compound & space group & case & theory & computed smallest direct gap [eV] & measured \\
\hline
BaCaHf2O6 & No. 123 & - & HSE06@PBE & 5.533 & - \\
NaAlO2 & No. 160 & at 4.5 GPa & PBE+D4 & 3.621 & - \\
WO3 & Pm-3m & -0.5% uniaxial strain along [110] & PBEsol & 1.563 & unstrained WO3 (P21/c): smallest direct gap = 3.5 eV (direct optical gap, photoelectrochemical) \\
InGa5P6 & No. 156 & strained +3.6% in shear between [1-100] and [11-20] & PBE0@PBE & 2.228 & - \\
SiO2 & No. 139 & - & PBE & 5.302 & SiO2 (P42/mnm): optical gap = 8.75 eV (single crystal, 290 K, optical absorption threshold) \\
Zn2SSe & No. 156 & at 3 GPa & GW (G₀W₀@PBEsol) & 2.440 & - \\
SrTiO3 & No. 99 & under biaxial strain of +0.8% in the (001) plane & PBE & 2.231 & unstrained SrTiO3 (perovskite, Pm-3m): smallest direct gap = 3.75 eV (ellipsometry) \\
orthorhombic GeS2 & No. 43 & - & r2SCAN & 2.716 & - \\
ZnGeN2 & P21/c & -1% uniaxial strain along [100] & HSE06@PBE & 2.783 & unstrained ZnGeN2 (Pna21): band gap = 3.2 eV (powder, diffuse reflectance at room temperature) \\
In4N3Cl3 & No. 8 & under biaxial strain of -1% in the (001) plane & r2SCAN & 0.626 & - \\
KLiTa2O6 & No. 146 & at 3 GPa & HSE06@PBE & 4.817 & - \\
fluorite CeO2 & - & (111) biaxial strain, ε∥ = +1.5%, ε⊥ = 0 & PBE+SOC & 1.849 & unstrained CeO2 (cubic fluorite, Fm-3m): smallest direct gap = 3.27 eV (powder, UV-vis absorption) \\